Ca, thin (0001)-oriented layer, ≈13 Å thick, Ca → Sr substitution at the outermost Ca sites by HISS+SOC => computed band-gap energy 0.00 eV
Ca3Pd2Au7 in C2/m, (100) surface, 13.5 Å film by r2SCAN+SOC => computed band-gap energy 0.00 eV
Be3Hg2Se3Te2 in Cm by DFT-PBEsol => computed band-gap energy 0.47 eV
Cu2Ti in Cmcm, (100) face, film 15.7 angstroms in thickness by DFT-HSE06 => computed band-gap energy 0.00 eV
Al2Ga3N2P3 in Cm by MS2 => computed band-gap energy 0.39 eV
bcc Ta, (001) face, film 4.9 angstroms in thickness by DFT-HSE06 => computed band-gap energy 0.00 eV [observed: bulk Ta (Im-3m): band gap = 0 eV (a metal, no gap)]
CaBSi in P-6m2 by DFT-PBEsol => computed band-gap energy 0.00 eV
Al2O3 in P63/mmc by DFT-HSE06 => computed band-gap energy 6.25 eV [observed: Al2O3 (α (corundum), R-3c): band gap = 9.0 eV (approximate value)]